First-principles data

ytterbium(III) fluoride [Pnma] / DFT (PBEsol) (remark: doubtful) / a-axis length: 6.070 Å / lattice parameter b: 6.759 Å / unit-cell edge length c: 4.622 Å; vs measured: a = 6.217, b = 6.785, c = 4.432 Å (orthorhombic beta-YF3 type, 293 K, Pnma setting, X-ray diffraction, on the paper's own axes)
Ga3Al3PAs5 [Pmm2], Si substituting for Ga (next to 3 As and 1 P), 1 in 6 / DFT-LDA (remark: doubtful) / substitutional energy: 1.33 eV
Sc₂CS [R-3m], neutral missing scandium atom (VSc), 28-atom supercell / DFT (PBEsol) / DOS near E_F (about ±0.4 eV): 0.399 states/eV per atom
(100) rubidium difluoroiodate surface [Pca2₁], 8.4 Å thin film / r2SCAN meta-GGA / surface energy: 0.22 J m-2